Calculated properties

Formula  Space group  Functional  Result  expt.
Cu2GaAlSe2S2  C2  r2SCAN  theoretical direct gap Eg^dir 1.33 eV  -
ilmenite-type TiSnO3  -  HSE06  theoretical direct gap Eg^dir 2.37 eV; theoretical SOC-corrected band gap 1.90 eV  band gap = 1.82 eV (powder, diffuse reflectance)